Simulation summary

* chalcopyrite ZnSnP2 (I-42d): DD-r2SCANH theoretical largest energy gap near the Fermi level 1.648 eV, theoretical gap between the highest occupied and lowest unoccupied levels 1.648 eV [measured: band gap = 1.66 eV]
* Ta2Nb4C3N3 (No. 164), neutral v_{Nb} defect (site 1 of 2), 48-site supercell, all Δμ = 0 relative to the elemental phases: r2SCAN (remark: doubtful) formation enthalpy 2.6 eV
* MgCu9Sn2 (C2/m): r2SCAN unit cell dimension a 8.624 angstrom, lattice constant b 4.979 angstrom, lattice constant c 8.475 angstrom
* Te2As2S (C2/m): SCAN+rVV10 theoretical Eg 0.7 eV
* HfNbCoSi2 (No. 12): r2SCAN average distance d_avg from Hf to the 16 nearest atoms 2.950 angstrom
* K2TlPO4 (No. 44): MACE-MPA-0 (machine-learned potential) bulk modulus 32 GPa
* Pb3Zr2TiO9 (No. 8), Ag_{Pb} defect (7-fold site), substitution level 1/9: SCAN+rVV10 total spin magnetic moment of the cell 0.999 μB, maximum local spin moment 0.327 μB
* YScSe2 (No. 160): LDA electronic density of states near the Fermi level (within about 0.2 eV) 0.358 states/eV per atom, mean magnitude of the group velocity on the Fermi surface 2.811 10⁵ m/s
* Ag2SiSe3 (No. 36), (1 0 0) facet, d_slab = 12.0 Å: HSE06 VBM depth below vacuum 6.0 eV
* NbNi4 (No. 74): MACE-MPA-0 (machine-learned potential) formation energy per atom -0.2 eV/atom
* BaAgBi (No. 187), neutral v_{Bi} defect, 24-atom supercell: r2SCAN average outward relaxation of the first-neighbor shell around the defect -0.189 angstrom, largest host-atom relaxation distance 0.189 angstrom
* SrAu6Ge (R-3m), (11-20) surface, 6.9 Å film: r2SCAN E_vac − EF 4.7 eV
* alpha-AgGaO2 (R-3m), Te substituting for Ga, 1 in 13: HSE06 theoretical largest energy gap near the Fermi level 1.595 eV, theoretical gap between the highest occupied and lowest unoccupied levels 0.000 eV [measured: undoped AgGaO2 (α, delafossite, R-3m): band gap = 2.38 eV]
* TaSnS3Se (No. 156): HSE12 electronic density of states near the Fermi level (within about 0.4 eV) 0.216 states/eV per atom
* MoSn3S4Te4 (Cm), neutral Mo-on-Te antisite (3-fold site), 24-atom cell, from the pure elements: AM05 (remark: doubtful: it includes the strain energy of another functional's geometry) formation enthalpy 1.8 eV
* Na3Ca2BiO6 (Fddd), (001) surface, 5.0 Å film: OFR2 E_vac − E_CBM 2.1 eV
* Sc3CoIn (No. 194): r2SCAN unit cell dimension a 6.890 angstrom, lattice constant c 5.091 angstrom, theoretical density 4.897 g/cm3, average nearest-neighbor distance 2.605 angstrom, shortest interatomic distance 2.468 angstrom
* La2PdSi3 (P6/mmm), As substituting for Si, 1 in 12: r2SCAN+rVV10+SOC electronic density of states near the Fermi level (within about 0.4 eV) 0.388 states/eV per atom
* MoMn2B4 (Immm), neutral B-on-Mn antisite, 35-atom cell, from the pure elements: r2SCAN formation enthalpy 3.5 eV
* Mg2Zn5Hg3S6Se4 (No. 5): HSE06 V/N 23 Å3/atom
* SnSSe (No. 10), two-dimensional structure, 1 ML: r2SCAN theoretical Eg 1.3 eV [measured: SnSSe (alloy, P-3m1): band gap = 1.59 eV (nanostructure, diffuse reflectance)]
* Mg2HfPd9 (No. 123), Cd_{Mg} defect, substitution level 1/4: optB86b-vdW (remark: doubtful: it includes the strain energy of another functional's geometry) ΔE_sub 0.9 eV
* RbAlPH (No. 186), As_{P} defect, substitution level 1/18: DD-RSH-CAM theoretical largest energy gap near the Fermi level 3.519 eV, theoretical gap between the highest occupied and lowest unoccupied levels 3.519 eV
* ordered Cd0.2Zn0.8S (No. 44): r2SCAN+D4 hole effective mass (harmonic mean over directions) 0.471 m0
* Hf2Au2In (No. 136), (1 0 1) facet, d_slab = 10.2 Å: r2SCAN+rVV10+SOC (remark: doubtful: it includes the strain energy of another functional's geometry) specific surface energy 1.8 J/m²
* MgPd3Cu2 (No. 164), (10-10) facet, d_slab = 11.1 Å: HSE06 electronic density of states near the Fermi level (within about 0.2 eV) 0.187 states/eV per atom
* AlIn2Sb3 (No. 44): PBEsol electronic density of states near the Fermi level (within about 0.4 eV) 0.348 states/eV per atom, excess enthalpy over a mechanical mixture of Cmcm InSb and Cmcm AlSb 21.39 meV per atom
* MoPd5CuAg (No. 42): EAM (force field) V/N 15 Å3/atom
* SbS2 (No. 12), two-dimensional structure, 1 ML: LDA VBM depth below vacuum 4.9 eV
* CaHf4S8 (No. 166), Nb_{Hf} defect (site 1 of 2), substitution level 1/8: OFR2 (remark: doubtful: it includes the strain energy of another functional's geometry) ΔE_sub 1.6 eV
* Fr3As (No. 194), (0001) facet, d_slab = 11.3 Å: v2-sregTM electronic density of states near the Fermi level (within about 0.2 eV) 0.847 states/eV per atom
* Sc5PSe4 (I4/m): PBEsol softest optical mode frequency at q = 0 (negative if unstable) 89.82 cm-1